Computed values

Formula, Symmetry, System, Functional, Remark, Result, observed
orthorhombic CoAlO3, Pna21, -, r2SCAN, -, G-modulus 172 GPa; tensile modulus 426 GPa, -
Pt3Ga2Si4, Imm2, -, r2SCAN, -, bulk modulus B 160 GPa, -
Ni24Ir5, I-43m, (110) surface, r2SCAN, -, surface energy per unit area 2.32 J/m^2, -
tetragonal La2Zr3Ru2SnTe, P4/nmm, -, r2SCAN, -, density 7.32 g cm⁻³; energy above the convex hull of competing phases 33 meV per atom; crystal binding energy relative to isolated atoms 5.72 eV per atom; N(EF) 0.32 per eV per atom, -
HoSc3Se, Pbcm, -, r2SCAN, 4f moments left out; the magnetic order is undecided, max. atomic moment 0.46 Bohr magnetons; saturation magnetic polarisation Js 0.00 T; Fermi-level spin polarization magnitude 0.00 %; min(E_non-FM) − EFM 0.0 meV per magnetic atom, -
rhombohedral Sr3La(BO3)3, R-3, -, HSE06, -, computed smallest direct gap 5.56 eV; density 4.29 g cm⁻³; energy above the convex hull of competing phases 31 meV per atom, -
orthorhombic Be3WN4, Pmn21, -, HSE06, -, computed smallest direct gap 4.54 eV; computed Eg (with SOC) 4.13 eV; density 6.27 g cm⁻³; energy above the convex hull of competing phases 47 meV per atom, -
monoclinic MgNi18In4SnN6, C2/m, slab: large, r2SCAN, -, r2SCAN-calculated hydrogen adsorption energy ΔE_H -0.48 eV, -
cubic Y4Hg3F18, I-43m, -, r2SCAN, -, bulk modulus B 97 GPa, -
orthorhombic Cs2InAsTe, Pmna, -, HSE06, -, computed smallest direct gap 1.85 eV, -
hexagonal Be4Si3BC3N (0001), P63mc, -, r2SCAN, may be polar, surface energy per unit area 1.43 J/m^2, -
triclinic Bi3Sb2I5F10, P-1, -, r2SCAN+D4, -, G-modulus 10 GPa; tensile modulus 24 GPa, -
rhombohedral Mg3WO6, R3, -, r2SCAN, -, ΔHf -2.78 eV per atom, -
PbO2, R-3m, -, r2SCAN, -, cell volume per atom 13.6 Å³ per atom, PbO2 (P42/mnm): volume = 13.88 Å³/atom (diffraction)
NaLi2Sc5Co4, P4/mmm, -, r2SCAN, -, area-weighted mean surface energy from the Wulff construction 0.64 J/m^2; largest {hkl} Wulff area fraction 66 %; flatness of the equilibrium crystal habit 3.65; elongation of the crystal's equilibrium form 1; sphericity (Wulff construction) 0.69; energy of formation for a particle 5 nanometres in size -0.052 eV per atom, -
ZrTe, P-3m1, -, "a learned potential, on a structure that the potential relaxed and DFT didn't", -, "equilibrium volume V0 from ML force field relaxation only (no DFT relaxation) 25.06 Å³ per atom; ΔEf with both energy and relaxation from an ML potential instead of DFT -0.912 eV per atom; ΔE_MLIP vs. competing phases (MLIP-relaxed, not DFT-relaxed) 160 meV per atom", ZrTe (P-6m2): volume = 23.68 Å³/atom (diffraction)